Calculations on wurtzite boron monophosphide with PET-OMat-S (machine-learned potential) yield a volume of 11.8 Å³ per atom. As measured, BP (F-43m) has a volume of 11.68 Å³/atom (diffraction). Calculations on InP (indium monophosphide) (uniaxial strain ∥ [111]: -1%) with PBEsol yield a lattice constant a of 5.864 Å, a density of 4.804 g/cm³, a mean distance to the nearest neighbour of 2.533 Å, a shortest distance from P to its first shell of neighbours of 2.533 Å, a longest distance from P to its first shell of neighbours of 2.541 Å and a mean transverse strain of 0.240 %. Experiment gives unstrained InP (F-43m) a density of 4.81 g/cm³. Experiment gives unstrained InP (cubic, F-43m) a = 5.869 Å. With HSE06@PBE, we obtain for α-aluminium trifluoride (R-3c) a computed smallest direct gap of 10.28 eV. Experiment gives it a band gap of 11.0 eV (approximate value). Calculations on D022 Ga₃Ta (+1.2% isotropic strain within the (001) plane) with r2SCAN yield a computed band gap of 0.00 eV. With PBEsol, we obtain for CLi (Immm) a shear modulus (Hill average) of 29.76 GPa, a Young's modulus (Hill average) of 72.90 GPa, a Poisson's ratio (Hill average) of 0.225, a longitudinal speed of sound in a polycrystal of 7.788 km/s and a transverse speed of sound in a polycrystal of 4.639 km/s. Calculations on ordered Cd₀.₅Zn₀.₅S (P3m1) with PBEsol yield an elastic constant C33 of 127.5 GPa, an elastic constant C44 of 20.03 GPa, a Poisson's ratio (Hill average) of 0.345, a longitudinal speed of sound in a polycrystal of 4.641 km/s, a transverse speed of sound in a polycrystal of 2.260 km/s and an elastic Debye temperature of 270.1 K. With SevenNet-0 (machine-learned potential), we obtain for PtCuAl3 (P3m1) a shear modulus (Hill average) of 27.36 GPa, a Young's modulus (Hill average) of 76.51 GPa, an elastic constant C11 of 166.5 GPa, an elastic constant C12 of 107.5 GPa, an elastic constant C13 of 94.22 GPa and an elastic constant C33 of 205.4 GPa. With rev-vdW-DF2, we obtain for rocksalt lead monotelluride (Fm-3m) a volume of 36.0 Å³ per atom. As measured, it has a volume of 33.60 Å³/atom (diffraction). Calculations on 2H-SiC (P63mc) (+1.6% biaxial strain in the (11-20) plane) with GW (G0W0@PBEsol) yield a computed band gap of 3.00 eV. In experiments on unstrained SiC (2H, P63mc), the band gap is 3.2 eV. With PBEsol, we obtain for ZrO2 (P42/nmc) (+2% uniaxial strain along [110]) a volume of 11.2 Å³ per atom. Experimentally, unstrained ZrO2 (P42/nmc) has a volume of 11.16 Å³/atom (diffraction). Calculations on AsB₂Sb (R3m) (under an applied pressure of 2 GPa) with LDA yield a computed band gap of 0.62 eV. With PBEsol, we obtain for InNaSe₂ (R-3m) (+3.6% biaxial strain in (0001), no Poisson relaxation) a mean distance to the nearest neighbour of 2.879 Å, a shortest distance from In to its first shell of neighbours of 2.810 Å and a longest distance from In to its first shell of neighbours of 2.810 Å. Calculations on C₂GeW (P3m1) (lattice fixed to that of WSiC₂) with r2SCAN yield a mean distance to the nearest neighbour of 1.951 Å and a mean distance from the Ge site to its 4 nearest neighbours of 1.927 Å. Calculations on fcc titanium with PBEsol yield an elastic constant C44 of 60.25 GPa, a Poisson's ratio (Hill average) of 0.350, a longitudinal speed of sound in a polycrystal of 5.885 km/s, a transverse speed of sound in a polycrystal of 2.827 km/s and an elastic Debye temperature of 371.1 K. Measurements on Ti (P63/mmc) find a longitudinal speed of sound of 6100 m/s (typical value) and a transverse speed of sound of 3.12 km/s (commercially pure). Measurements on Ti (hcp, P63/mmc) find a Poisson's ratio of 0.34. Measurements on Ti (α, P63/mmc) find a Debye temperature of 420 K (calorimetric). With PBEsol, we obtain for ordered Mg₀.₅Zn₀.₅O (R-3m) (+1.5% isotropic strain within the (0001) plane) a shear modulus (Hill average) of 77.68 GPa, a Young's modulus (Hill average) of 200.2 GPa, an elastic constant C11 of 285.1 GPa, an elastic constant C12 of 97.52 GPa and an elastic constant C13 of 90.28 GPa. Calculations on SrFI (P4/nmm) (on the lattice of BaFI) with PBEsol yield a mean distance from the Sr site to its 4 nearest neighbours of 2.568 Å.